DFT results

formula	space group	system	functional	remark	result	expt.
trigonal TiP₂O₆F₂	#147	Sb replacing P, 1 in 6	DFT (LDA)	-	theoretical largest spacing between adjacent energy levels near the Fermi level 2.886 eV; theoretical ε(lowest unoccupied) − ε(highest occupied) 2.886 eV	-
tetragonal Cs₂MnFeC₆N₆	#139	P replacing C, 1 in 12	DFT (LDA)	doubtful: it includes the strain energy of another functional's geometry	ΔE_sub 0.4 eV	-
(112̄0)-oriented rhombohedral Ni₂AuSn₄ surface	#166	8.4 Å film	DFT-PBEsol	-	surface energy γ 1.0 J m-2	-
trigonal Cd₃Zn₃S₄Te₂	#156	-	DFT-HSE06	-	theoretical largest spacing between adjacent energy levels near the Fermi level 1.299 eV; theoretical ε(lowest unoccupied) − ε(highest occupied) 1.299 eV	-
(112̄0)-oriented rhombohedral SrCaNF surface	#160	5.4 Å film	DFT-r2SCAN	-	electron affinity (EA) 2.0 eV	-
orthorhombic Ag₂Cu₂O₃	#21	-	DFT-HSE06	-	total magnetization of the cell 8 μ_B; maximum atom-resolved spin moment 0.723 μ_B	-
hexagonal ordered GaTe₀.₅Se₀.₅	#186	2D form, 1 layer	HSE06+D3	-	theoretical energy gap 2.1 eV	GaTe0.5Se0.5 (alloy, monoclinic, C2/m): band gap = 1.8 eV (nanostructure, photoluminescence)
HfMoAs	P31m	Sn substituting for As (9-fold site), 1 in 9	DFT-r2SCAN	-	DOS within ~0.4 eV of E_F 0.500 states/eV per atom	-
tetragonal La₂Pt₃SnSi₄	#115	neutral Pt-on-Si antisite defect (site 2 of 3), 30-atom cell, from the pure elements	DFT-PBEsol	doubtful	formation energy 1.3 eV	-
rhombohedral Ca₄IrO₆	#167	Mn replacing Ir, 1 in 4	DFT-PBEsol	-	total magnetization of the cell 6 μ_B; maximum atom-resolved spin moment 2.463 μ_B	-
cubic Ti₄Mn₄VFe₃Al₄	#215	-	BEEF-vdW	doubtful	spectral reflectance at 589 nm 54.44 %; real refractive index (589 nm) 3.796; extinction coefficient at 589 nm 3.214; real refractive index (193 nm) 1.596; extinction coefficient at 193 nm 1.836	-
orthorhombic CsCuS	#63	-	DFT-PBEsol	without LO-TO splitting	maximum zone-center phonon frequency (no LO-TO splitting) 431 1/cm	-
Pt3Au	R-3m	neutral B interstitial, 36-atom cell	DFT-r2SCAN	-	DOS within ~0.4 eV of E_F 1.008 states/eV per atom	-
TlGe3SbTe5	Cm	-	DFT-r2SCAN	-	lattice constant a 7.416 angstrom; unit-cell edge length b 4.281 angstrom; c-axis length 19.19 angstrom	-
(311)-oriented L12 FePd₃ surface	-	3.5 Å film	DFT-PBEsol	-	surface energy γ 2.1 J m-2	-
monoclinic MnFeCo₄Ni₈	#8	-	MEAM (force field)	-	aggregate shear-wave velocity V_S 3.100 km s⁻¹; Debye characteristic temperature from elastic data 462.4 K	-
CoPt	R3m	Ni substituting for Co (site 3 of 4), 25% Ni	PBEsol+DMFT	-	largest persistent d-electron local moment in the paramagnet 1.457 μ_B; largest instantaneous d-electron local moment 1.834 μ_B	-
monoclinic CsAuTe₂Se	#15	Pd replacing Au, 1 in 6	DFT-r2SCAN	-	doped-site bond distance d_avg, averaged over the 2 nearest neighbours 2.631 angstrom; volumetric strain based on volume per atom -0.112 %	-
tetragonal In₄NPAs₂	#111	S replacing As, 1 in 8	DFT (LDA)	-	ΔE_sub -1.2 eV	-
(112̄0)-oriented trigonal TlCdSbBr₆ surface	#149	7.1 Å film	HISS	-	theoretical energy gap 4.4 eV	-
tetragonal La₂Pt₃AgGe₄	#115	-	OFR2	-	DOS within ~0.4 eV of E_F 0.461 states/eV per atom	-
(100)-oriented tetragonal Cs₂GeF₂Cl₄ surface	#139	10.5 Å film	DFT-r2SCAN	-	electron affinity (EA) 3.4 eV	-
tetragonal Nb₃Si₂	#127	-	DFT-PBEsol	-	DOS within ~0.2 eV of E_F 0.669 states/eV per atom	-
monoclinic HfAsO₄F	#12	neutral missing F atom, 28-atom cell	B3LYP	-	theoretical largest spacing between adjacent energy levels near the Fermi level 2.947 eV; theoretical ε(lowest unoccupied) − ε(highest occupied) 2.259 eV; total magnetization of the cell 1 μ_B; maximum atom-resolved spin moment 0.178 μ_B	-
La₂Ti₂O₇	-	(110)-oriented film, about 12 Å thick (on the ordered crystal's own axes), with S for the outermost O	DFT-HSE06	-	theoretical E_g (direct) 4.355 eV	-
hexagonal Zr₃RhCo₂Ga₃	#189	-	PET-OMat-S (machine-learned potential)	-	frequency of the lowest Γ-point optical mode (negative values denote imaginary frequencies) 109.5 1/cm	-
Si₂Se	-	2D form	BLYP	-	electron affinity (EA) 4.3 eV	-
(101)-oriented tetragonal SrZn₂As₂ surface	#139	11.5 Å film	DFT-r2SCAN	-	electron affinity (EA) 3.7 eV	-
(110)-oriented cubic LuPo surface	#225	6.5 Å film	r2SCAN+SOC	doubtful: it includes the strain energy of another functional's geometry	surface energy γ 0.5 J m-2	-
tetragonal CaPbTeS	#123	-	DFT-r2SCAN	-	V/N 30 A^3/atom	-
K4AgAuBr10	P4mm	-	PBEsol+D3(BJ)	doubtful: it includes the strain energy of another functional's geometry	excess enthalpy over a mechanical mixture of I4mm K₂AgBr₅ and I4mm K₂AuBr₅ -0.235 meV/atom	-
(100)-oriented orthorhombic Fe₂Pt₃ surface	#43	9.2 Å film	DFT (LDA)	-	electron work function 5.6 eV	-